DFT results

r2SCAN gives AuPd (space group Pmma, no. 51) a V/N of 16.2 Å³ per atom.

PBE gives the (11-20) surface of NbRh5 (space group P-62m) a surface energy of 2.28 J m-2.

GW (G0W0 from r²SCAN) predicts that Cs2CdS2 (space group I4/mmm) has a computed band gap of 3.94 eV.

PBEsol against the same mixture gives AlGaPt5Zr (space group I4mm, no. 107) (compare: mixture) a PBEsol decomposition energy ΔE_decomp (compound minus competing-phase mixture) of 21 meV atom⁻¹.

HSE06 gives PbMoO4 (space group P213) a computed band gap of 5.12 eV.

r2SCAN predicts that Ag6Ba2Cs (space group P6/mmm, no. 191) has a mass per unit volume of 6.14 g/cm^3, an E_coh of 2.61 eV per atom and an electronic DOS g(EF) of 0.24 per eV per atom.

the study of adsorption in HSE06+D4 (starting from r²SCAN's structures) gives delafossite AlCuO2 (01-12) (space group R-3m, no. 166) an energy of adsorption of CO from the D4-corrected HSE06 hybrid functional of -0.43 eV.

r²SCAN+rVV10 gives O6ReTa (101) (space group Cm, no. 8) (remark: perhaps lowered by a distortion) a surface energy of 0.98 J m-2.

r2SCAN predicts that Be3Li2N4Si (space group P-3m1, no. 164) has a mass per unit volume of 2.66 g/cm^3, a ΔE vs. competing phases of -19 meV atom⁻¹ and an E_coh of 5.02 eV per atom.

HSE06 predicts that Cs2HfO3 (space group Cmce) has a computed band gap of 4.77 eV.

r2SCAN predicts that BaGaHSi (space group P3m1, no. 156) has a V/N of 20.8 Å³ per atom. Measurements on it find a volume of 21.11 Å³/atom (diffraction).

VASP (PBEsol) gives CuGaSe2–CuGaS2 alloy (27% CuGaS2) doped with Na to 10^18 cm⁻³ and grown at 950 °C at anion share 0.9 and copper share 0.9 a log₁₀ of the concentration of compensating charges in cm⁻³ of 18.26 and a solute supersaturation Δμ of -0.421 eV.